| formula | space group | system | theory | remark | result | experiment |
|---|---|---|---|---|---|---|
| TmCsS2 | P6_3/mmc | - | MACE-MPA-0 (machine-learned potential) | - | average volume per atom 28.5 Å3/atom | - |
| Ga6Se5S | P3m1 | - | rev-vdW-DF2 | - | bulk modulus B 30 GPa | - |
| Hf4V5 | I4/mmm | - | r²SCAN+D3(BJ) | - | magnetization M 0.99 μ_B/atom | - |
| NiAs-type VS | P63/mmc | at 5 GPa | vdW-DF3-opt1 | - | average volume per atom 12.6 Å3/atom | VS (P63/mmc) at ambient pressure: volume = 14.21 Å³/atom (diffraction) |
| double perovskite WMgBa2O6 | Fm-3m | - | SevenNet-l3i5 (machine-learned potential) | - | longitudinal sound speed in the polycrystalline material 5.485 km s⁻¹; polycrystalline transverse sound velocity 3.103 km s⁻¹; θ_D from elastic constants 426.8 K | - |
| marcasite FeS2 | Pnnm | - | r2SCAN meta-GGA | - | electron band mass 1.55 m_0 | - |
| Co2Nb3TaSi4 | Cm | - | PET-OMat-S (machine-learned potential) | without LO-TO splitting | highest-frequency Γ mode without LO–TO splitting 484 cm^-1 | - |
| fluorite AmO2 | - | - | HSE06 hybrid DFT | doubtful | calculated band gap 0.00 eV | - |
| Co2Ni3Pt3Al4 | Pm | at 5 GPa | v2-sregTM | - | density of electronic states g(E) within roughly 0.4 eV on either side of the Fermi level 0.661 states/eV per atom; near-E_F spin polarization -27.07 %; largest on-site spin moment 1.524 Bohr magnetons | - |
| Co4Ni4Si3Ge | Pm | - | PET-OMat-S (machine-learned potential) | - | average volume per atom 11.0 Å3/atom | - |
| NiSrBr6 | R-3 | - | PBEsol+DMFT | - | highest long-lived on-site d-electron moment in the paramagnetic (PM) phase 0.000 Bohr magnetons; highest instantaneous on-site magnetic moment of the d electrons 1.102 Bohr magnetons | - |
| Al2Pt4MnCr | P4/mmm | - | r2SCAN meta-GGA | not the ground state | ΔH_f -0.81 eV atom⁻¹ | - |
| RhScLiSb | F-43m | - | AM05 | without LO-TO splitting | highest-frequency Γ mode without LO–TO splitting 385 cm^-1 | - |
| FeMn | Pmma | - | HSE12 | - | calculated band gap 0.00 eV | - |
| Ni3PtCa2P4 | P-4m2 | - | r2SCAN meta-GGA | doubtful: it includes the strain energy of another functional's geometry | ΔH_f -0.88 eV atom⁻¹ | - |
| GaCuAu2 | Fm-3m | - | DFT (PBEsol) | - | calculated band gap 0.00 eV | - |
| Al6NiRhCo4 | Imm2 | +1% strain along the [001] axis, no transverse cell relaxation | HSE06 hybrid DFT | - | density of electronic states g(E) within roughly 0.4 eV on either side of the Fermi level 0.277 states/eV per atom; near-E_F spin polarization 6.30 %; largest on-site spin moment 1.265 Bohr magnetons | - |
| Ba2OPo | P4/nmm | - | RS-DDH | - | calculated smallest direct gap 2.669 eV | - |
| ordered PtS1.6Se0.4 | P-3m1 | at 1 gigapascals | TASK | - | calculated band gap 0.55 eV | - |
| AlSCl | R3m | -0.8% uniaxial strain along [11-20] | r²SCAN+D3(BJ) | - | onset energy of strong light absorption (abs. coeff. 10/μm) 5.602 eV; 589 nm reflectivity 11.57 %; n(589 nm) 2.031; Im(ñ) at 589 nm 0.000; n(193 nm) 3.201; Im(ñ) at 193 nm 1.079 | - |
| KCsSF6 | P312 | in the CsKSeF6 lattice | HSE06 hybrid DFT | - | calculated band gap 5.27 eV | - |
| Al2Ir | Fm-3m | -1% uniaxial strain parallel to [111] | DFT-LDA | - | density of electronic states g(E) within roughly 0.2 eV on either side of the Fermi level 0.407 states/eV per atom; mean Fermi velocity ⟨v_F⟩ 8.634 10⁵ m/s; E(ε) − E(0) 0.729 meV per atom; σ (uniaxial, tension positive) -1.403 GPa | - |
| corundum-type Ta2Mg4O9 | P-3c1 | at 12 gigapascals | AM05 | - | calculated band gap 4.30 eV | - |
| SrFe2Se4 | I4/m | +1.6% biaxial strain in the (001) plane | HSE06 hybrid DFT | - | magnetization M 0.86 μ_B/atom | - |
| Ni4In3Sn3 | P2/c | - | DFT (PBEsol) | - | ΔH_f -0.17 eV atom⁻¹ | - |
| GaAlY2ScN5 | Cm | - | PET-OMat-S (machine-learned potential) | - | ΔH_f -1.26 eV atom⁻¹ | - |
| PtRu5W2 | Amm2 | - | DFT (PBEsol) | - | density of electronic states g(E) within roughly 0.2 eV on either side of the Fermi level 0.657 states/eV per atom; shear modulus (VRH average) 196.4 GPa; polycrystalline Young's modulus (Hill) 494.1 GPa; Poisson's ratio from the Hill-averaged bulk and shear moduli 0.258; longitudinal sound speed in the polycrystalline material 6.168 km s⁻¹; polycrystalline transverse sound velocity 3.522 km s⁻¹ | - |
| Sc5GaN6 | C2/m | +2% biaxial strain in the (001) plane | MS1 | - | calculated band gap 0.85 eV | - |
| Rb2K2AuBr2Cl | P2/m | +3.6% biaxial strain in the (001) plane | HSE06 hybrid DFT | - | calculated smallest direct gap 3.788 eV; E(ε) − E(0) 5.080 meV per atom; average in-plane stress (tensile positive) 0.603 GPa | - |
| BaCa3Mg4Bi4H4 | I4mm | - | r2SCAN meta-GGA | - | second-order elastic constant C13 23.21 GPa; second-order elastic constant C33 48.80 GPa; second-order elastic constant C44 23.37 GPa; Poisson's ratio from the Hill-averaged bulk and shear moduli 0.240; longitudinal sound speed in the polycrystalline material 3.555 km s⁻¹; polycrystalline transverse sound velocity 2.080 km s⁻¹ | - |
| Zn3Sn3Se5Te | P4mm | - | r2SCAN meta-GGA | - | density of electronic states g(E) within roughly 0.4 eV on either side of the Fermi level 0.175 states/eV per atom | - |
| TePCl | P3m1 | - | HSE06+D3 | - | second-order elastic constant C33 28.33 GPa; second-order elastic constant C44 10.31 GPa; Poisson's ratio from the Hill-averaged bulk and shear moduli 0.227 | - |